Computed values

Compound  Symmetry  Case  Method  Remark  Result  experiment
RhPtNiGa  F-43m  -  r²SCAN  without LO-TO splitting  highest zone-center phonon frequency 223 cm⁻¹  -
Rh4Fe  R-3m  at 8 GPa  PBEsol  -  density of states within about 0.2 eV of the Fermi level 1.254 states/eV per atom; spin polarisation near the Fermi level -2.18 %; largest spin moment on one atom 2.446 μB  -
Sr3Sc3Ge2NbO14  P321  -  PBEsol  -  formation energy -2.94 eV per atom  -
CaNi8Sn4Sr  I422  (110) in-plane biaxial strain of +0.8%  PBEsol  -  volume 16.4 Å³ per atom  -
MoSi2W3  Fmm2  -  PBEsol  -  formation energy -0.24 eV per atom  -
SSeTa  -  sheet, in the MoSSe lattice  r²SCAN  doubtful  work function 5.74 eV  -
Pb3SeTe4Zn2  R3m  -  vdW-DF2  doubtful: it includes the strain energy of another functional's geometry  formation energy -0.23 eV per atom  -
Mg3Zn3S4Se2  P3m1  +2% uniaxial strain along [1-100], other dimensions held  r²SCAN  -  hole mass (harmonic mean over directions) 0.504 m_e; energy relative to the unstrained cell 2.645 meV/atom; uniaxial stress, positive in tension 1.955 GPa  -
CoFePdV  Pmmm  -  LDA  doubtful: it includes the strain energy of another functional's geometry  formation energy -0.15 eV per atom  -
As3KMn4  P4/mmm  -  PBEsol  -  net magnetic moment 1.12 μB per atom  -
Br3C2N  P21/c  1.5 GPa  r²SCAN+D3(BJ)  -  volume 22.9 Å³ per atom  -
C13H10N4O5  C2  -  HISS  doubtful  hole mass (harmonic mean over directions) 3.408 m_e  -
Ge3Pd2  P63/mmc  -  r²SCAN  -  density of states within about 0.2 eV of the Fermi level 0.333 states/eV per atom  -
AlGaInSb3  Cm  under uniaxial strain of +3% in the [001] direction, other dimensions fixed  TPSSh  -  calculated smallest direct gap 0.673 eV  -
C3H6N2S  P21/c  0.5 GPa  r²SCAN+D4  -  calculated band gap 3.86 eV  -
Cd5ZnS2Te4  P3m1  -  PET-MAD-S 1.6 (machine-learned potential)  -  formation energy -0.63 eV per atom  -
Fe2Ga4Sc  I4/mmm  -  MS1  doubtful: it includes the strain energy of another functional's geometry  formation energy -0.36 eV per atom  -
BeMg2Te3  Cmc21  -  PET-OMAD-S+D3(BJ) (machine-learned potential)  -  bulk modulus 45 GPa  -
Ruddlesden-Popper Ba4S10Zr3  I4/mmm  ε_[110] = -1.5%, uniaxial  PBEsol  -  calculated band gap 0.27 eV  -
Co2Fe3Mn2  Cm  sheared by +3.6% between the [010] and [001] axes  HSE12  -  calculated band gap 0.00 eV  -
copper selenite  P21/m  in the AgSeO3 lattice  r²SCAN  -  net magnetic moment 0.16 μB per atom  unstrained CuSeO3 (Pnma): saturation moment per atom 0.16 μB (powder, SQUID magnetometry in 1 T)
hexagonal lanthanum oxide  -  -  HSE06  -  volume 16.3 Å³ per atom  La2O3 (Ia-3): volume 18.62 Å³/atom (diffraction)
Al2O6SrZr  R32  -  mTASK  -  calculated band gap 4.79 eV  -
AlCd3O6Sc  R3m  -  MACE-MPA-0 (machine-learned potential)  -  shear modulus (Hill average) 29.92 GPa; Young's modulus (Hill average) 83.12 GPa; elastic constant C11 163.8 GPa; elastic constant C12 92.91 GPa; elastic constant C13 96.01 GPa; elastic constant C33 248.7 GPa  -